{"compound": "CrNbS4", "space_group": "Cmmm", "system": "alternating spin-up and spin-down (010) planes", "method": "revPBE", "density of states N(E) averaged over approximately EF ± 0.4 eV [states/eV per atom]": 0.445, "maximum local spin moment [μ_B]": 2.684, "total energy with respect to the ferromagnetically initialized calculation [meV per Cr atom]": -16.32}
{"compound": "Al2CS", "space_group": "R-3m", "method": "PET-MAD-S 1.6 (machine-learned potential)", "B0 [GPa]": 142}
{"compound": "Sb2SeTe2", "system": "sheet, biaxial strain ε∥ = +1.2%", "method": "PET-OMat-S (machine-learned potential)", "remark": "without LO-TO splitting", "highest-frequency Γ mode without LO–TO splitting [cm^-1]": 170}
{"compound": "KLaTiO4", "space_group": "P4/nmm", "system": "(001)-plane biaxial strain: +1.6%", "method": "DFT-r2SCAN", "strain energy [meV per atom]": 3.602, "mean biaxial stress (tension positive) [GPa]": 2.650}
{"compound": "Li2HfWO6", "space_group": "P4/m", "method": "revPBE", "hole conductivity effective mass (directional harmonic mean) [m₀]": 1.804}
{"compound": "CuHgZnO3", "space_group": "Cm", "system": "under 8 GPa", "method": "RPBE", "density of states N(E) averaged over approximately EF ± 0.2 eV [states/eV per atom]": 0.283}
{"compound": "WMoSSe3", "space_group": "P3m1", "method": "DFT-PBEsol", "computed Eg [eV]": 0.70}
{"compound": "L12 FeNi3", "space_group": "Pm-3m", "system": "+0.5% uniaxial strain along [001]", "method": "DFT-PBEsol", "volume [Å3/atom]": 10.6, "experiment": "unstrained FeNi3 (Pm-3m): volume 11.14 Å³/atom (diffraction)"}
{"compound": "HfNbV2Se8", "space_group": "P2/m", "method": "revPBE", "remark": "doubtful: the cells may differ in a second way, such as a distortion that only some of them made, so their differences needn't come from the stated change", "total magnetic moment per atom [μ_B/atom]": 0.23}
{"compound": "TiSSe", "system": "sheet", "method": "BLYP", "remark": "doubtful", "E_vac − EF [eV]": 5.06}
{"compound": "antiperovskite La3AlN", "system": "under 1 GPa", "method": "DFT-PBE", "volume [Å3/atom]": 26.1}
{"compound": "Sc3YBN5", "space_group": "R3m", "method": "RPBE", "computed Eg [eV]": 0.00}
{"compound": "B2 NiAl", "space_group": "Pm-3m", "method": "DFT-PBEsol", "volume [Å3/atom]": 11.7, "experiment": "volume 11.96 Å³/atom (diffraction)"}
{"compound": "Au2CuSn3", "space_group": "C2/m", "system": "uniaxial strain ∥ [010]: -1%", "method": "MACE-MPA-0 (machine-learned potential)", "strain energy [meV per atom]": 0.286, "stress along the uniaxial loading direction (positive for tension) [GPa]": -0.401}
{"compound": "rhombohedral Sb", "space_group": "R-3m", "system": "under 2 GPa", "method": "MACE-MPA-0 (machine-learned potential)", "remark": "without LO-TO splitting", "highest-frequency Γ mode without LO–TO splitting [cm^-1]": 155, "experiment": "Sb (rhombohedral beta-phase (grey arsenic type), R-3m) at ambient pressure: highest zone-centre phonon 149.2 cm⁻¹ (Raman spectroscopy)"}
{"compound": "RuAg4", "space_group": "P-1", "method": "DFT-PBEsol", "remark": "not the ground state", "density of states N(E) averaged over approximately EF ± 0.4 eV [states/eV per atom]": 0.838, "maximum local spin moment [μ_B]": 1.077}
{"compound": "ScB2N3", "space_group": "C2/m", "method": "rev-vdW-DF2", "average Sc-site bond length (3 nearest neighbors) [angstrom]": 2.227}
{"compound": "TiWCu2", "space_group": "Pmm2", "system": "keeping the TiTaCu2 lattice", "method": "RPBE", "density of states N(E) averaged over approximately EF ± 0.2 eV [states/eV per atom]": 0.851, "average band velocity magnitude at EF [10⁵ m/s]": 3.563}
{"compound": "ordered Ge0.1Si0.9", "space_group": "R3m", "system": "(0001)-plane biaxial strain: -2.25%", "method": "MS2", "computed Eg [eV]": 0.75}
{"compound": "lonsdaleite Ge", "system": "(0001)-plane biaxial strain: -1%", "method": "GFN1-xTB (tight binding)", "volume [Å3/atom]": 24.0, "experiment": "unstrained Ge (Fd-3m): volume 22.63 Å³/atom (298 K, diffraction)"}
{"compound": "θ-Al2O3", "space_group": "C2/m", "method": "SevenNet-0 (machine-learned potential)", "volume [Å3/atom]": 9.6, "experiment": "volume 9.37 Å³/atom (diffraction)"}
{"compound": "wurtzite InAs", "space_group": "P6_3mc", "method": "DFT-PBE", "volume [Å3/atom]": 29.6, "experiment": "InAs (F-43m): volume 27.79 Å³/atom (diffraction)"}
{"compound": "MgNd", "space_group": "P4/mmm", "method": "DFT-PBEsol", "computed Eg [eV]": 0.00}
{"compound": "ordered Na0.8Li0.2H", "space_group": "I4/mmm", "method": "PET-MAD-S 1.6 (machine-learned potential)", "remark": "without LO-TO splitting", "highest-frequency Γ mode without LO–TO splitting [cm^-1]": 1101}
{"compound": "Pd8In3Sn", "space_group": "P-6m2", "system": "under 8 GPa", "method": "DFT-r2SCAN", "volume change [%]": -4.622}
{"compound": "Co4Fe2InGe", "space_group": "P4/nmm", "method": "PET-OMat-S (machine-learned potential)", "lowest zone-centre optic mode frequency (negative when imaginary) [cm^-1]": 84.66}
{"compound": "LiCr4Ni3O12", "space_group": "Im-3", "method": "DFT-r2SCAN", "total magnetic moment per atom [μ_B/atom]": 0.65}
{"compound": "PtIrSi2", "space_group": "Pmn2_1", "system": "(001)-plane biaxial strain: -2%", "method": "DFT-r2SCAN", "computed Eg [eV]": 0.00}
{"compound": "HfWS5", "space_group": "I4mm", "system": "under 2 GPa", "method": "DFT-PBE", "volume [Å3/atom]": 33.6}
{"compound": "NiFe", "space_group": "R-3m", "method": "DFT-PBE", "ΔEf [eV/atom]": 0.00}
{"compound": "Sc2GeSiO7", "space_group": "Cm", "system": "keeping the In2GeSiO7 lattice", "method": "DFT-PBE", "computed minimum vertical band gap [eV]": 4.379}
{"compound": "Al3Te4", "space_group": "Fd-3m", "system": "keeping the In3Te4 lattice", "method": "DFT-r2SCAN", "remark": "without LO-TO splitting", "highest-frequency Γ mode without LO–TO splitting [cm^-1]": 246}